DFT results

zinc-blende BP (F-43m); G0W0+BSE; refractive index at 589 nm including excitonic effects: 3.215; vs expt.: refractive index = 3.25 (at 589 nm)
Si3Ge3N8 (R-3m); HSE06+BSE; refractive index at 589 nm including excitonic effects: 2.365
NaYO2 (I4_1/amd); HSE06+BSE; refractive index at 589 nm including excitonic effects: 2.027
Mg2AsN3 (Cmc2_1), same cell size and shape as Mg2SbN3; G0W0+BSE; refractive index at 589 nm including excitonic effects: 2.279
t-HfO2, under uniaxial strain of +2% in the [110] direction; HSE06+BSE; refractive index at 589 nm including excitonic effects: 2.251; vs expt.: unstrained HfO2 (phase not stated): refractive index = 1.95 (infrared)
Sr2ZnO2Br2 (C2/m); HSE06+BSE; refractive index at 589 nm including excitonic effects: 2.056
YAlO3 (P3m1); HSE06+BSE; refractive index at 589 nm including excitonic effects: 2.021; vs expt.: YAlO3 (Pnma): refractive index = 1.95
ordered BaS0.5Se0.5 (R-3m); HSE06+BSE; refractive index at 589 nm including excitonic effects: 2.558
LuHAt2 (P6_3/mmc); HSE06+BSE; refractive index at 589 nm including excitonic effects: 2.762
post-perovskite MgGeO3 (Cmcm), +2% biaxial strain in the (010) plane; HSE06+BSE; refractive index at 589 nm including excitonic effects: 1.957; vs expt.: unstrained MgGeO3 (phase not stated): refractive index = 1.759 (at 589 nm, greatest principal value)
MgS (P42/mnm), +2% biaxial strain in the (110) plane, other dimensions held; HSE06+BSE; refractive index at 589 nm including excitonic effects: 2.246; vs expt.: unstrained MgS (Fm-3m): refractive index = 2.271 (at 589 nm, 298 K)
Ga2AlN3 (I-4m2), under uniaxial strain of +1.6% in the [110] direction; HSE06+BSE; refractive index at 589 nm including excitonic effects: 2.346
ordered KAl0.5In0.5O2 (P2/m); G0W0+BSE; refractive index at 589 nm including excitonic effects: 1.846
ordered Mg0.5Zn0.5Se (R3m), -3.6% (0001) biaxial strain; G0W0+BSE; refractive index at 589 nm including excitonic effects: 2.633
wurtzite MgSe (P6_3mc), +2.4% biaxial strain parallel to (10-10), zero out-of-plane strain; G0W0+BSE; refractive index at 589 nm including excitonic effects: 2.249; vs expt.: unstrained MgSe (rock salt, Fm-3m): refractive index = 2.44 (at 589 nm)
ordered BeZn0.5Cd0.5Se2 (Pm); HSE06+BSE; refractive index at 589 nm including excitonic effects: 2.797
pyrochlore Lu2Ti2O7 (Fd-3m), at 4.5 GPa; HSE06+BSE; refractive index at 589 nm including excitonic effects: 2.426
ordered Cs0.5Rb0.5NaS (P4mm); HSE06+BSE; refractive index at 589 nm including excitonic effects: 2.241
BiNbO4 (P2/c), same cell size and shape as InNbO4; G0W0+BSE; refractive index at 589 nm including excitonic effects: 2.672
Cs3Br2I (P-3m1), on the lattice of Cs3Cl2I; HSE06+BSE; refractive index at 589 nm including excitonic effects: 1.868
RbBeCl3 (Cmc2_1), under uniaxial strain of +2.4% in the [001] direction; HSE06+BSE; refractive index at 589 nm including excitonic effects: 1.752
Li2H4O2BrI (Pmm2), +0.5% uniaxial strain along [001]; G0W0+BSE; refractive index at 589 nm including excitonic effects: 1.812
ordered SrGe0.5Si0.5N2 (I-4); HSE06+BSE; refractive index at 589 nm including excitonic effects: 2.362
diamond (C), -3% (110) biaxial strain; HSE06+BSE; refractive index at 589 nm including excitonic effects: 2.486; vs expt.: unstrained C (diamond, Fd-3m): refractive index = 2.417 (average index)
AlB2N3 (P3m1), -1% (11-20) biaxial strain; G0W0+BSE; refractive index at 589 nm including excitonic effects: 2.190
davemaoite (CaSiO3) (Pm-3m); HSE06+BSE; refractive index at 589 nm including excitonic effects: 1.900; vs expt.: CaSiO3 (amorphous): refractive index = 1.6295 (at 589 nm, glass)
CaGe4O9 (C2), +1% (010) biaxial strain; HSE06+BSE; refractive index at 589 nm including excitonic effects: 1.881
cubic BAs (F-43m), under uniaxial strain of +1% in the [001] direction; G0W0+BSE; refractive index at 589 nm including excitonic effects: 3.380; vs expt.: unstrained BAs (F-43m): refractive index = 3.29 (at 657 nm, Fabry-Perot interference)
BaO2 (C2/m), on the lattice of SrO2; HSE06+BSE; refractive index at 589 nm including excitonic effects: 1.964; vs expt.: unstrained BaO2 (I4/mmm): refractive index = 1.775 (at 589 nm, middle principal value)
BaAl2O4 (Ama2), +2% biaxial strain in the (001) plane, other dimensions held; HSE06+BSE; refractive index at 589 nm including excitonic effects: 1.789; vs expt.: unstrained BaAl2O4 (P63): refractive index = 1.683 (at 589 nm)
Sc3AlO6 (P-3m1); G0W0+BSE; refractive index at 589 nm including excitonic effects: 1.945
ordered Mg1.5Zn0.5GeO4 (R-3m), same cell size and shape as Mg3ZnSi2O8; HSE06+BSE; refractive index at 589 nm including excitonic effects: 1.826